Simulation summary

r²SCAN run on Nb3Mo13 [Amm2], -2.4% biaxial strain in the (001) plane, other dimensions held finished: ⟨d_NN⟩ = 2.673 angstrom, shortest Nb–neighbor distance in the first coordination shell = 2.684 angstrom, d_max from Nb to its first coordination shell = 2.741 angstrom
r²SCAN run on NiAg4Al5 [No. 156], -3% biaxial strain in the (0001) plane, other dimensions held finished: electronic density of states near the Fermi level (within about 0.2 eV) = 0.345 states/eV per atom, average in-plane stress (tensile positive) = -9.035 GPa
GGA-PBEsol run on URhAl [No. 189] finished: atomic volume = 17.9 Å3/atom [observed: volume 18.79 Å³/atom (diffraction)]
GGA-PBEsol run on sodium aluminum tungstate (NaAlW2O8) [No. 164] finished: Hill-averaged shear modulus G_H = 27.34 GPa, VRH-averaged elastic modulus E = 70.37 GPa, elastic stiffness constant C11 = 148.1 GPa, elastic stiffness constant C12 = 72.30 GPa, elastic stiffness constant C13 = 24.36 GPa
revPBE0 run on Hg3S2Se [No. 115], P-4m2 order with 44% unlike pairs (remark: doubtful: it includes the strain energy of another functional's geometry) finished: energy difference ΔE with respect to the P-4m2 arrangement having 22% dissimilar-atom pairs = 0.620 meV atom⁻¹
GGA-PBEsol run on Ba5Ga5Sn [No. 187], +2.4% biaxial strain in the (0001) plane finished: atomic volume = 30.7 Å3/atom
PET-OMAD-S (machine-learned potential) run on Ga2AlN3 [No. 22] finished: ΔE vs. C2221 order = 1.695 meV atom⁻¹
DFT-LDA run on GaAlBAs3 [No. 8] finished: E_form = -0.15 eV per atom
DFT-LDA run on ordered Mg0.5Zn0.5S [No. 156] finished: E_form = -1.19 eV per atom
PET-MAD-S 1.6 (machine-learned potential) run on LiTaTe2 [No. 194] finished: Hill-averaged shear modulus G_H = 35.18 GPa, VRH-averaged elastic modulus E = 86.35 GPa, elastic stiffness constant C11 = 116.9 GPa, elastic stiffness constant C12 = 34.36 GPa, elastic stiffness constant C13 = 28.59 GPa, elastic stiffness constant C33 = 72.11 GPa
MACE-MPA-0 (machine-learned potential) run on Ti2Ir3Ru3 [No. 164] finished: lowest optical phonon frequency at Γ (imaginary shown as negative) = 75.74 cm-1
MACE-MPA-0 (machine-learned potential) run on CsCrO2 [No. 227] finished: Hill-averaged shear modulus G_H = 9.98 GPa, VRH-averaged elastic modulus E = 28.56 GPa, elastic stiffness constant C11 = 72.20 GPa, elastic stiffness constant C12 = 66.86 GPa, elastic stiffness constant C44 = 22.08 GPa, Poisson's ratio (Voigt–Reuss–Hill average) = 0.431
DD-r²SCANH run on TlGaCl6 [No. 5] finished: calculated electronic band gap = 4.83 eV
SevenNet-0 (machine-learned potential) run on LaHfSbO6 [No. 149], -0.5% biaxial strain in the (11-20) plane finished: total energy per atom referenced to zero strain = 0.407 meV atom⁻¹, average in-plane stress (tensile positive) = -0.893 GPa
rev-vdW-DF2 run on TiO3 [No. 63] finished: E_form = -2.34 eV per atom
HSE run on YbPd2Pt [P4/mmm], +1.6% biaxial strain in the (001) plane finished: calculated electronic band gap = 0.00 eV